Calculated properties

Crystal, Symmetry, Case, observed, Theory, Theoretical electronic band gap [eV]
BaCuPS4, "I-4, No. 82", -, -, LAK, 2.45
C10H12P2O4, "P-1, No. 2", -, -, r2SCAN+D4, 4.04
AlPt6Y2, "C2/m, No. 12", -1.5% biaxial strain in the (001) plane, -, LDA, 0.00
CuAlTe2, Ama2, -, CuAlTe2 (I-42d): band gap 2.06 eV, HSE06, 0.72
NaCl-type GaTe, -, -0.75% uniaxial strain along [001], "unstrained GaTe (layered, C2/m): band gap 1.8 eV (0 K)", HSE06, 0.00
HLiSeZn, "R-3m, No. 166", -, -, PBEsol+D3(BJ), 1.75
Al5As5GaSb, "Pmm2, No. 25", -, -, HSE06, 1.67
PbSb2O6, P-31m, +0.75% uniaxial strain along [1-100], "PbSb2O6 (P-31m): optical gap 3.54 eV (taking the edge as indirect, at an unstated temperature, by diffuse reflectance, on a powder)", PBEsol, 1.87
Au2Ni3Ti, "Cmmm, No. 65", on the lattice of TiPd3Au2, -, BEEF-vdW, 0.00
Se4TiZr, "P2/m, No. 10", "-3% biaxial strain in the (001) plane, other dimensions held", -, rVV10, 0.00
Ba7Li2O40P12Pb2, "P-1, No. 2", -, -, GW (G0W0@r2SCAN), 6.93
MgPdPt4Sb, "P4/mmm, No. 123", +0.75% biaxial strain in the (001) plane, -, HSEsol, 0.00